Simulation summary

TaVO5 [I4mm, no. 107] by GGA-PBE => volume per atom 17 Å³/atom; vs experiment: TaVO5 (Pnma): volume 16.19 Å³/atom (diffraction)
Ga3P2As [P3m1, no. 156] by GGA-PBE => volume per atom 22 Å³/atom
WTeO6 [R-3], +3% biaxial strain in the (0001) plane by PET-OMat-S (machine-learned potential) => volume per atom 13 Å³/atom
La2Pd2GaAs [Imm2, no. 44] by SevenNet-0 (machine-learned potential) => volume per atom 23 Å³/atom